DFT results

With LDA, we obtain for rock salt thulium(II) telluride (4f in valence) a modulus of elasticity in shear (isotropic) of 35.2 GPa, a tensile modulus (isotropic) of 85.9 GPa, a polycrystalline Poisson's ratio ν of 0.220, an elastic tensor component C11 of 143 GPa, an elastic tensor component C12 of 5.0 GPa and an elastic tensor component C13 of 5.0 GPa. Experiment gives TmTe (Fm-3m) a C11 of 102 GPa and a C12 of 6 GPa.
Calculations on orthorhombic calcium zirconium trioxide with MS2 yield a modulus of elasticity in shear (isotropic) of 91.8 GPa, a tensile modulus (isotropic) of 231 GPa, a polycrystalline Poisson's ratio ν of 0.260, an elastic tensor component C11 of 306 GPa, an elastic tensor component C12 of 89.6 GPa and an elastic tensor component C13 of 116 GPa. As measured, it has a Young's modulus of 180 GPa (ceramic).
With r²SCAN, we obtain for tetraboron carbide (Cm, no. 8) a modulus of elasticity in shear (isotropic) of 212 GPa, a tensile modulus (isotropic) of 495 GPa and a polycrystalline Poisson's ratio ν of 0.165. As measured, B4C (R-3m) has a shear modulus of 199 GPa (ceramic) and a Poisson's ratio of 0.167 (ceramic, hot-pressed). As measured, B4C (phase not stated) has a Young's modulus of 457 GPa (ceramic, 298 K, dense single-phase).
With revPBE, we obtain for åkermanite (dicalcium magnesium disilicate) a modulus of elasticity in shear (isotropic) of 27.3 GPa, a tensile modulus (isotropic) of 73.3 GPa, a polycrystalline Poisson's ratio ν of 0.340, an elastic tensor component C11 of 125 GPa, an elastic tensor component C12 of 81.9 GPa and an elastic tensor component C13 of 37.4 GPa. In the lab, it shows a C11 of 175 GPa (295 K, piezoelectric resonance) and a C13 of 66 GPa (295 K, piezoelectric resonance).
With AM05, we obtain for cubic CsPbCl3 (Pm-3m) a modulus of elasticity in shear (isotropic) of 9.63 GPa, a tensile modulus (isotropic) of 25.2 GPa, a polycrystalline Poisson's ratio ν of 0.310, an elastic tensor component C11 of 50.9 GPa, an elastic tensor component C12 of 7.7 GPa and an elastic tensor component C13 of 7.7 GPa. In the lab, it shows a shear modulus of 5.67 GPa (cubic perovskite, 323 K, Hill average of single-crystal constants, pulse ultrasonic elastic constants) and a Poisson's ratio of 0.373 (cubic perovskite, 323 K, Hill average of single-crystal constants, pulse ultrasonic elastic constants).
With B3LYP, we obtain for kalininite (zinc thiochromite) a modulus of elasticity in shear (isotropic) of 46.9 GPa, a tensile modulus (isotropic) of 119 GPa, a polycrystalline Poisson's ratio ν of 0.270, an elastic tensor component C11 of 136 GPa, an elastic tensor component C12 of 61.9 GPa and an elastic tensor component C13 of 61.9 GPa.
With HSE06, we obtain for galena (lead monosulfide) a modulus of elasticity in shear (isotropic) of 33.1 GPa, a tensile modulus (isotropic) of 83.3 GPa, a polycrystalline Poisson's ratio ν of 0.260, an elastic tensor component C11 of 138 GPa, an elastic tensor component C12 of 18.1 GPa and an elastic tensor component C13 of 18.1 GPa. When PbS (Fm-3m) is measured, the shear modulus is 31.9 GPa (galena, 298 K, Voigt-Reuss-Hill average), the Young's modulus is 71.5 GPa (galena), the Poisson's ratio is 0.27 (295 K, Voigt-Reuss-Hill average of measured elastic constants), the C11 is 127 GPa (galena, single crystal, 298 K) and the C12 is 29.8 GPa (galena, single crystal, 298 K).
Calculations on V (Im-3m) with r²SCAN yield a modulus of elasticity in shear (isotropic) of 27.8 GPa, a tensile modulus (isotropic) of 79.6 GPa, a polycrystalline Poisson's ratio ν of 0.431, an elastic tensor component C11 of 274 GPa, an elastic tensor component C33 of 274 GPa and an elastic tensor component C44 of 15.5 GPa. When it is measured, the shear modulus is 47.1 GPa, the Young's modulus is 124 GPa, the Poisson's ratio is 0.365 (isotropic mean value), the C11 is 228 GPa (single crystal) and the C44 is 42.5 GPa (single crystal, 293 K, ultrasonic).
Calculations on bismuth copper selenium oxide (P4/nmm, no. 129) with optB86b-vdW yield a modulus of elasticity in shear (isotropic) of 33.3 GPa, a tensile modulus (isotropic) of 88.2 GPa, a polycrystalline Poisson's ratio ν of 0.323, an elastic tensor component C11 of 146 GPa, an elastic tensor component C12 of 66.0 GPa and an elastic tensor component C13 of 61.1 GPa. As measured, it has a Young's modulus of 76.5 GPa (tetragonal, ZrSiCuAs type) and a Poisson's ratio of 0.25 (298 K).
Calculations on defect stannite HgIn2Te4 with r2SCANh yield a modulus of elasticity in shear (isotropic) of 14.7 GPa, a tensile modulus (isotropic) of 37.6 GPa, a polycrystalline Poisson's ratio ν of 0.274, an elastic tensor component C11 of 41.0 GPa, an elastic tensor component C12 of 26.3 GPa and an elastic tensor component C13 of 19.5 GPa. In experiments on it, the C11 is 43.1 GPa (defect stannite, single crystal, 77 K, ultrasonic), the C12 is 25.4 GPa (defect stannite, single crystal, 77 K or room temperature, ultrasonic pulse superposition) and the C13 is 21.8 GPa (defect stannite, single crystal, 77 K or room temperature, ultrasonic pulse superposition).
With PBEsol, we obtain for zircon-type erbium vanadate a modulus of elasticity in shear (isotropic) of 54.6 GPa, a tensile modulus (isotropic) of 146 GPa, a polycrystalline Poisson's ratio ν of 0.335, an elastic tensor component C11 of 267 GPa, an elastic tensor component C12 of 55.2 GPa and an elastic tensor component C13 of 91.8 GPa. When it is measured, the C11 is 256.6 GPa (Brillouin scattering), the C12 is 53 GPa (Brillouin scattering) and the C13 is 79 GPa (Brillouin scattering).
Calculations on cubic rubidium tetrahydridoborate (F-43m, no. 216) with r2SCAN+D3 yield a modulus of elasticity in shear (isotropic) of 9.35 GPa, a tensile modulus (isotropic) of 23.4 GPa, a polycrystalline Poisson's ratio ν of 0.251, an elastic tensor component C11 of 39.6 GPa, an elastic tensor component C12 of 3.7 GPa and an elastic tensor component C13 of 3.7 GPa.
With rev-vdW-DF2, we obtain for hcp elemental ruthenium (P6_3/mmc, no. 194) a modulus of elasticity in shear (isotropic) of 203 GPa, a tensile modulus (isotropic) of 506 GPa, a polycrystalline Poisson's ratio ν of 0.243, an elastic tensor component C11 of 592 GPa, an elastic tensor component C12 of 192 GPa and an elastic tensor component C13 of 180 GPa. In the lab, it shows a shear modulus of 173 GPa (hcp), a Young's modulus of 414 GPa (annealed), a Poisson's ratio of 0.25 (hcp, 298 K, annealed), a C11 of 576.3 GPa (hexagonal, single crystal, 293 K, ultrasonic), a C12 of 187.4 GPa (hexagonal, single crystal, 293 K, ultrasonic) and a C13 of 167.4 GPa (hexagonal, single crystal, 293 K, ultrasonic).
Calculations on rubidium tetrachlorocuprate(II) (Cmce, no. 64) with r²SCAN yield a modulus of elasticity in shear (isotropic) of 8.67 GPa, a tensile modulus (isotropic) of 22.4 GPa, a polycrystalline Poisson's ratio ν of 0.292, an elastic tensor component C11 of 43.1 GPa, an elastic tensor component C12 of 11.5 GPa and an elastic tensor component C13 of 11.5 GPa.
Calculations on chalcopyrite CuAlS2 (I-42d) with r2SCAN+rVV10 yield a modulus of elasticity in shear (isotropic) of 37.8 GPa, a tensile modulus (isotropic) of 99.8 GPa, a polycrystalline Poisson's ratio ν of 0.318, an elastic tensor component C11 of 121 GPa, an elastic tensor component C12 of 73.4 GPa and an elastic tensor component C13 of 77.1 GPa.
Calculations on indium monoantimonide-I with r2SCAN+rVV10 yield a modulus of elasticity in shear (isotropic) of 22.5 GPa, a tensile modulus (isotropic) of 57.9 GPa, a polycrystalline Poisson's ratio ν of 0.289, an elastic tensor component C11 of 65.4 GPa, an elastic tensor component C12 of 35.9 GPa and an elastic tensor component C13 of 35.9 GPa. In experiments on InSb (F-43m), the shear modulus is 23 GPa (isotropic average), the Young's modulus is 61.9 GPa (zincblende, isotropic polycrystal average), the Poisson's ratio is 0.298 (isotropic average of measured elastic constants), the C11 is 66.7 GPa (300 K) and the C12 is 36.7 GPa (ZnS type, single crystal, adiabatic).
With AM05, we obtain for dicalcium ferrite (Pnma, no. 62) a modulus of elasticity in shear (isotropic) of 50.2 GPa, a tensile modulus (isotropic) of 133 GPa, a polycrystalline Poisson's ratio ν of 0.323, an elastic tensor component C11 of 184 GPa, an elastic tensor component C12 of 91.9 GPa and an elastic tensor component C13 of 87.7 GPa.
With PBE, we obtain for corundum-type dititanium trioxide a modulus of elasticity in shear (isotropic) of 86.8 GPa, a tensile modulus (isotropic) of 229 GPa, a polycrystalline Poisson's ratio ν of 0.320, an elastic tensor component C11 of 330 GPa, an elastic tensor component C12 of 157 GPa and an elastic tensor component C13 of 158 GPa. In experiments on it, the shear modulus is 94.5 GPa and the Poisson's ratio is 0.302 (α-Al2O3 type, 296 K, Hill average of single-crystal constants, ultrasonic pulse).
Calculations on LB4 (I4_1cd, no. 110) with AM05 yield a modulus of elasticity in shear (isotropic) of 41.3 GPa, a tensile modulus (isotropic) of 90.6 GPa, a polycrystalline Poisson's ratio ν of 0.0986, an elastic tensor component C11 of 119 GPa, an elastic tensor component C12 of 5.8 GPa and an elastic tensor component C13 of 22.3 GPa. When it is measured, the C11 is 130.9 GPa (tetragonal), the C12 is 0.5 GPa (single crystal) and the C13 is 31.9 GPa.
Calculations on calcium difluoride (Fm-3m, no. 225) with r²SCAN yield a modulus of elasticity in shear (isotropic) of 44.3 GPa, a tensile modulus (isotropic) of 114 GPa, a polycrystalline Poisson's ratio ν of 0.288, an elastic tensor component C11 of 172 GPa, an elastic tensor component C12 of 48.6 GPa and an elastic tensor component C13 of 48.6 GPa. As measured, it has a shear modulus of 42.5 GPa (fluorite), a Young's modulus of 103 GPa, a Poisson's ratio of 0.28 (polycrystal, hot forged), a C11 of 163.57 GPa (single crystal) and a C12 of 44.62 GPa (single crystal, 295.5 K).
Calculations on Si2ON2 (Cmc21) with r2SCAN+D4 yield a modulus of elasticity in shear (isotropic) of 102 GPa, a tensile modulus (isotropic) of 241 GPa, a polycrystalline Poisson's ratio ν of 0.188, an elastic tensor component C11 of 315 GPa, an elastic tensor component C12 of 70.0 GPa and an elastic tensor component C13 of 46.6 GPa. Experiment gives it a shear modulus of 100 GPa (ceramic, 99.6% dense), a Young's modulus of 216.5 GPa (polycrystal, 100% dense, ultrasonic pulse-echo overlap and resonance) and a Poisson's ratio of 0.2 (polycrystal, 100% dense, ultrasonic pulse-echo overlap and resonance).
Calculations on Mo2N (I41/amd) with AM05 yield a modulus of elasticity in shear (isotropic) of 117 GPa, a tensile modulus (isotropic) of 314 GPa, a polycrystalline Poisson's ratio ν of 0.338, an elastic tensor component C11 of 609 GPa, an elastic tensor component C12 of 160 GPa and an elastic tensor component C13 of 239 GPa. Experiment gives Mo2N (fcc, Fm-3m) a Young's modulus of 401 GPa (film, nanoindentation).
With PBE, we obtain for rock-salt TiN (Fm-3m) a modulus of elasticity in shear (isotropic) of 187 GPa, a tensile modulus (isotropic) of 459 GPa, a polycrystalline Poisson's ratio ν of 0.226, an elastic tensor component C11 of 583 GPa, an elastic tensor component C12 of 127 GPa and an elastic tensor component C13 of 127 GPa. As measured, it has a shear modulus of 173 GPa (Brillouin scattering), a Young's modulus of 440 GPa, a Poisson's ratio of 0.19 (polycrystal, 298 K), a C11 of 625 GPa (cubic) and a C12 of 165 GPa (cubic).
With rVV10, we obtain for dilithium oxide (Fm-3m, no. 225) a modulus of elasticity in shear (isotropic) of 70.5 GPa, a tensile modulus (isotropic) of 164 GPa, a polycrystalline Poisson's ratio ν of 0.166, an elastic tensor component C11 of 206 GPa, an elastic tensor component C12 of 19.9 GPa and an elastic tensor component C13 of 19.9 GPa. As measured, Li2O (Fm-3m) has a Young's modulus of 140 GPa (ceramic), a C11 of 216 GPa and a C12 of 21.5 GPa (300 K, inelastic neutron scattering).
Calculations on rock-salt KCl (Fm-3m) with vdW-DF2 yield a modulus of elasticity in shear (isotropic) of 10.5 GPa, a tensile modulus (isotropic) of 26.8 GPa, a polycrystalline Poisson's ratio ν of 0.272, an elastic tensor component C11 of 47.6 GPa, an elastic tensor component C12 of 5.6 GPa and an elastic tensor component C13 of 5.6 GPa. In experiments on it, the shear modulus is 9.4 GPa (295 K, Voigt-Reuss-Hill average of measured elastic constants), the Young's modulus is 25 GPa (cubic, 293 K, polycrystal average from single-crystal data), the Poisson's ratio is 0.27 (cubic, polycrystal, 293 K), the C11 is 38.8 GPa (single crystal) and the C12 is 6.6 GPa (rocksalt).
With BLYP, we obtain for alpha-tristrontium phosphate (R-3m, no. 166) a modulus of elasticity in shear (isotropic) of 29.9 GPa, a tensile modulus (isotropic) of 79.2 GPa, a polycrystalline Poisson's ratio ν of 0.324, an elastic tensor component C11 of 121 GPa, an elastic tensor component C12 of 60.2 GPa and an elastic tensor component C13 of 41.0 GPa.
With HSE06, we obtain for zinc blende aluminum monophosphide a modulus of elasticity in shear (isotropic) of 51.1 GPa, a tensile modulus (isotropic) of 129 GPa, a polycrystalline Poisson's ratio ν of 0.261, an elastic tensor component C11 of 137 GPa, an elastic tensor component C12 of 66.7 GPa and an elastic tensor component C13 of 66.7 GPa.
With LDA, we obtain for calcite-type zinc(II) carbonate a modulus of elasticity in shear (isotropic) of 62.3 GPa, a tensile modulus (isotropic) of 164 GPa, a polycrystalline Poisson's ratio ν of 0.318, an elastic tensor component C11 of 293 GPa, an elastic tensor component C12 of 133 GPa and an elastic tensor component C13 of 96.9 GPa.
Calculations on 3C-carborundum (F-43m, no. 216) with optB86b-vdW yield a modulus of elasticity in shear (isotropic) of 188 GPa, a tensile modulus (isotropic) of 436 GPa, a polycrystalline Poisson's ratio ν of 0.162, an elastic tensor component C11 of 385 GPa, an elastic tensor component C12 of 129 GPa and an elastic tensor component C13 of 129 GPa. In the lab, it shows a shear modulus of 192 GPa (zinc blende (3C, beta), quoted earlier experiment), a Young's modulus of 480 GPa (β, single crystal, whisker), a Poisson's ratio of 0.17 (3C, 298 K, isotropic aggregate average from single-crystal elastic constants), a C11 of 390 GPa (cubic) and a C12 of 136 GPa (3C).
With PBE+D3, we obtain for ulexite (NaCaB5O6(OH)6·5H2O) a modulus of elasticity in shear (isotropic) of 20.1 GPa, a tensile modulus (isotropic) of 51.7 GPa, a polycrystalline Poisson's ratio ν of 0.286, an elastic tensor component C11 of 82.5 GPa, an elastic tensor component C12 of 18.6 GPa and an elastic tensor component C13 of 21.3 GPa.
With r2SCAN+D3, we obtain for skutterudite CeOs4P12 a modulus of elasticity in shear (isotropic) of 134 GPa, a tensile modulus (isotropic) of 327 GPa, a polycrystalline Poisson's ratio ν of 0.220, an elastic tensor component C11 of 378 GPa, an elastic tensor component C12 of 103 GPa and an elastic tensor component C13 of 103 GPa.
Calculations on uranous oxide (Fm-3m, no. 225) with r²SCAN yield a modulus of elasticity in shear (isotropic) of 86.6 GPa, a tensile modulus (isotropic) of 227 GPa, a polycrystalline Poisson's ratio ν of 0.311, an elastic tensor component C11 of 371 GPa, an elastic tensor component C12 of 114 GPa and an elastic tensor component C13 of 114 GPa. Measurements on it find a shear modulus of 83.1 GPa, a Young's modulus of 230 GPa (ceramic, 298 K, theoretically dense), a Poisson's ratio of 0.3, a C11 of 395 GPa (single crystal, 300 K) and a C12 of 118.7 GPa (298 K).